Simulation summary

SrCu2GeSe4 in Ama2 by r²SCAN => computed largest energy gap near the Fermi level 0.915 eV, computed E_LUMO − E_HOMO 0.915 eV
Sn2S3Te, P atom occupying a S lattice site (P(S)) (site 2 of 3) in a sheet, 1 of 18 replaced by r²SCAN => computed largest energy gap near the Fermi level 0.501 eV, computed E_LUMO − E_HOMO 0.000 eV
zirconium(IV) oxide in C2/m, neutral Zr vacancy (V(Zr)) (site 2 of 2), supercell of 36 atoms by HSE06 (remark: doubtful: two programs disagree under PBEsol) => computed largest energy gap near the Fermi level 2.717 eV, total spin magnetic moment of the cell 4 Bohr magnetons, max. atomic spin moment m_s 0.862 Bohr magnetons; vs measured: undoped ZrO2 (P21/c): band gap 5.5 eV
Al6P4AsSb in Pm, neutral P vacancy (V(P)) (site 2 of 4), supercell of 48 atoms by HSE06 => computed largest energy gap near the Fermi level 0.630 eV, computed E_LUMO − E_HOMO 0.630 eV, total spin magnetic moment of the cell 1 Bohr magnetons, max. atomic spin moment m_s 0.069 Bohr magnetons
GaSeS in P1, neutral S vacancy (V(S)) (3-fold site), supercell of 36 atoms by DSH => computed largest energy gap near the Fermi level 2.040 eV, computed E_LUMO − E_HOMO 2.040 eV
Mo2SSe2Te in P3m1, I substituting for Te, 1 in 4 by HSE06 => computed largest energy gap near the Fermi level 1.034 eV, computed E_LUMO − E_HOMO 0.000 eV
strontium hydride fluoride in P4/nmm by PBEsol => computed largest energy gap near the Fermi level 2.684 eV, computed E_LUMO − E_HOMO 2.684 eV
pyrite-type GeN2, Ag atom occupying a Ge lattice site (Ag(Ge)), 1 of 16 replaced by HSE06 => computed largest energy gap near the Fermi level 1.873 eV, computed E_LUMO − E_HOMO 0.000 eV, total spin magnetic moment of the cell 1 Bohr magnetons, max. atomic spin moment m_s 0.330 Bohr magnetons
Al4Ga3As7 in I-4m2 by LDA => computed largest energy gap near the Fermi level 1.042 eV, computed E_LUMO − E_HOMO 1.042 eV
Ba2Mg2Sb2O in P63/mmc, neutral Ba vacancy (3-fold site), 42-atom cell by HSE06 (remark: doubtful: a hybrid seldom loses a moment, so this one has probably kept a false state from its start) => computed largest energy gap near the Fermi level 1.310 eV, computed E_LUMO − E_HOMO 0.000 eV, total spin magnetic moment of the cell 0.000 Bohr magnetons, max. atomic spin moment m_s 0.000 Bohr magnetons
SnSi3Ge4 in Fmm2 by HSE06 => computed largest energy gap near the Fermi level 1.007 eV, computed E_LUMO − E_HOMO 1.007 eV
Li2CaPbCl6 in R3 by LDA => computed largest energy gap near the Fermi level 3.969 eV, computed E_LUMO − E_HOMO 3.969 eV
Sn2Pb8S5Se5 in P-1 by HSE12s => computed largest energy gap near the Fermi level 0.285 eV, computed E_LUMO − E_HOMO 0.285 eV
Li2ZnGeS4 in Pc, Si substituting for Ge, 1 in 8 by HSE06 => computed largest energy gap near the Fermi level 3.946 eV, computed E_LUMO − E_HOMO 3.946 eV; vs measured: undoped Li2ZnGeS4 (β, monoclinic, Pc): band gap 3.49 eV
Zn3HgSe3Te in P3m1, neutral Te vacancy (V(Te)), supercell of 32 atoms by mBJ => computed largest energy gap near the Fermi level 0.512 eV, computed E_LUMO − E_HOMO 0.512 eV
orthorhombic lanthanum yttriate in Pnma, Lu atom occupying a La lattice site (Lu(La)), with 25% lutetium by mBJ => computed largest energy gap near the Fermi level 4.830 eV, computed E_LUMO − E_HOMO 4.830 eV